Computed values

* rhombohedral B2PAs [R3m], biaxially strained by +2.4% in the (10-10) plane, cell otherwise fixed: DD-PBE0 calculated bandgap energy 1.43 eV
* orthorhombic AgNCO [Cmcm]: HSE06 calculated bandgap energy 3.20 eV; vs experiment: optical gap = 4.0 eV (optical)
* tetragonal Sn3Hg3S2Te4 [P4mm]: TASK calculated bandgap energy 0.00 eV
* tetragonal sulfur dioxide (SO2) [P4_2/mbc]: rSCAN calculated bandgap energy 4.89 eV
* hexagonal VMgN2 [P6_3/mmc]: AM05 calculated bandgap energy 0.00 eV
* Ge7Si [P-4m2], -1% uniaxial strain along [100]: HSE03 calculated bandgap energy 0.65 eV
* C3BrN [P21/m], at 8 GPa: r2SCAN calculated bandgap energy 2.87 eV
* orthorhombic indium antimonide (InSb) [Cmcm], biaxial ε_∥ = +2%, (100) plane: HSE06 calculated bandgap energy 0.00 eV; vs experiment: unstrained InSb (ZnS type, F-43m): band gap = 0.17 eV (298 K)
* In4Se5S3 [Cm], Cm order with 40% unlike pairs: HSE06+D3 calculated bandgap energy 1.05 eV
* triclinic C8H6O4S2W [P-1], under 3 GPa: HSE06+D3 calculated bandgap energy 2.32 eV
* monoclinic Si3GeC6 [Cm], ε_[100] = -1.2%, uniaxial: PBEsol calculated bandgap energy 0.16 eV
* Tl6WO12 [R-3], +6.75% shear strain between [11-20] and [0001]: revPBE0 calculated bandgap energy 2.07 eV
* orthorhombic Rh3Zr2Hf [Immm]: PBEsol calculated bandgap energy 0.00 eV
* rhombohedral CdHg3Se2Te2 [R3m]: HSE06 calculated bandgap energy 0.00 eV
* stannite HgCu2SiTe4 [I-42m], under 3 GPa: GW (G0W0@r²SCAN) calculated bandgap energy 0.74 eV
* monoclinic Sn2Cd3Se2Te3 [C2/m], biaxial ε_∥ = +1.5%, (001) plane: HSE06 calculated bandgap energy 0.00 eV